Simulation summary

NbVC (space group No. 156) | PBE | density of states within about 0.2 eV of the Fermi level: 0.573 states/eV per atom | mean Fermi velocity: 2.328 10⁵ m/s | shear modulus (Hill average): 67.89 GPa | Young's modulus (Hill average): 184.3 GPa | elastic constant C11: 406.7 GPa | elastic constant C12: 133.5 GPa
W2Mo(110) (space group No. 67), 5.1 Å film | LDA | density of states within about 0.2 eV of the Fermi level: 1.063 states/eV per atom
MgZnSSe (space group P3m1), Fe substituting for Zn (site 3 of 4), 8.33% Fe | PBE | net spin moment of the cell: 4 μB | largest spin moment on one atom: 3.282 μB
alpha-NaAlO2 (space group R-3m), neutral Al vacancy, under +1.2% of biaxial strain in the (0001) plane (on the ordered crystal's own axes), 28-atom cell | RPBE | computed widest gap near the Fermi level: 4.460 eV | computed gap between filled and empty levels: 0.000 eV
CdHgSTe (space group No. 160), substitutional silver on the cadmium site (Ag_Cd), 1 in 7 | r2SCAN | substitution energy: 1.41 eV
FeCl2 (space group R-3m), sheet, 3 layers | rev-vdW-DF2 | mean distance to the nearest neighbour: 2.450 Å | height between the outermost atoms: 14.62 Å | mean spacing of the layers: 5.899 Å
Mg2SnZnO4 (space group Cmmm) | PBEsol | volume: 11.4 Å³/atom
W2Mo2S7Se (space group No. 6) | LDA | hole mass (harmonic mean over directions): 0.702 m_e
ordered SnS1.5Se0.5 (space group No. 46), substitutional arsenic on the selenium site (As_Se), 1 in 4 | PBEsol (remark: doubtful) | net spin moment of the cell: 0.332 μB | largest spin moment on one atom: 0.079 μB
PtPdTe2S2 (space group No. 6), neutral vacancy on the sulfur sublattice (V_S) (next to 2 Pd and 1 Pt), 24-atom cell | PW91 | density of states within about 0.4 eV of the Fermi level: 0.383 states/eV per atom
LaY2Al3O9 (space group P-3m1) | PBE (remark: doubtful: the cell and its end members may not have kept one structure) | energy of mixing from LaAlO3 and YAlO3 in the Pm-3m structure: 3.127 meV/atom
tellurium dioxide (TeO2) (space group No. 19), (010)-oriented surface, 9.9 Å film | HSE06@PBE | computed band gap: 4.14 eV; vs experiment: TeO2 (P41212): optical gap 3.69 eV (from a Tauc plot for an indirect gap, at room temperature, by diffuse reflectance, on a powder)
Ga6N5P (space group No. 8), substitutional selenium on the nitrogen site (Se_N) (site 3 of 5), 1 in 10 | PBEsol | substitution energy: 2.09 eV
Ga4AlPAs4 (space group No. 119) | MACE-MPA-0 (machine-learned potential) | volume: 23.0 Å³/atom
In2GaSb3 (space group Cm), Sn substituting for Ga, 1 in 5 | r2SCAN+D3(BJ) (remark: doubtful: it includes the strain energy of another functional's geometry) | substitution energy: 0.68 eV
Sn2Si3C2Ge3(11-20) (space group No. 160), 7.5 Å film | PBEsol | computed band gap: 0.00 eV
TaReSi4 (space group C2/m) | PBE | density of states within about 0.2 eV of the Fermi level: 0.203 states/eV per atom
orthorhombic PdSe2 (space group Pbca), neutral Se-on-Pd antisite, 24-atom cell, Pd-rich | PET-OMat-S (machine-learned potential) (remark: doubtful: it includes the strain energy of another functional's geometry) | formation energy: 2.19 eV
ordered WS0.5Se1.5 (space group No. 12), two-dimensional crystal, 2 layers | optB88-vdW | computed band gap: 1.23 eV
MgHg2Te3(100) (space group No. 119), 9.2 Å film | r2SCAN | mean distance to the nearest neighbour: 2.773 Å | distance between the film's outermost nuclei: 7.529 Å | shortest distance between two atoms: 2.747 Å
SnSi3CGe3 (space group No. 6) | PBEsol | formation energy: 0.32 eV/atom
fcc silver(001), 12.4 Å film | PBE | density of states within about 0.2 eV of the Fermi level: 0.275 states/eV per atom
ordered W0.5Mo0.5Te2 (space group No. 187), substitutional tantalum on the molybdenum site (Ta_Mo), 1 in 4 | LDA | computed widest gap near the Fermi level: 0.671 eV | computed gap between filled and empty levels: 0.000 eV
Sr2CuO4 (space group No. 139) | r2SCAN | lattice constant a: 3.854 Å | lattice constant c: 12.30 Å | density: 5.505 g/cm³ | mean distance to the nearest neighbour: 2.087 Å | shortest distance between two atoms: 1.922 Å; vs experiment: a = 3.795, c = 12.507 Å (oxygen content 4-δ)
rock-salt tin telluride (space group No. 225), neutral vacancy on the tellurium sublattice (V_Te), 32-atom cell, Te-rich | PBE (remark: doubtful) | formation energy: 1.74 eV
PbMnI4 (space group No. 166), substitutional chlorine on the iodine site (Cl_I) (next to 3 Mn), 1 in 16 | PBE+D3(BJ) | lattice constant a: 4.235 Å | lattice constant c: 41.77 Å | mean distance from the doped site to its 3 nearest neighbours: 2.653 Å | change in volume per atom: -1.389 %
YGa2Al3N6 (space group No. 8), neutral vacancy on the aluminum sublattice (V_Al) (site 3 of 3), 36-atom cell, from the pure elements | MACE-MPA-0 (machine-learned potential) | formation energy: 6.74 eV
Ba4Zr2SnPbO12 (space group No. 139) | PBEsol | density: 7.056 g/cm³ | mean distance to the nearest neighbour: 2.250 Å | lattice constant a: 5.940 Å | lattice constant c: 16.67 Å | mean distance from Sn to its 6 nearest neighbours: 2.057 Å | mean distance from Pb to its 6 nearest neighbours: 2.142 Å
ZrTaC2 (space group R-3m) | LDA | density of states within about 0.4 eV of the Fermi level: 0.277 states/eV per atom
α-iron(001), 4.3 Å film | PBEsol | density of states within about 0.2 eV of the Fermi level: 1.181 states/eV per atom | spin polarisation near the Fermi level: -68.41 % | largest spin moment on one atom: 2.909 μB
In2GaB2AlAs6 (space group No. 8) | PBEsol | volume: 20.9 Å³/atom
Al5PAs3Sb(010) (space group No. 44), 8.2 Å film | HSE06 | computed band gap: 1.45 eV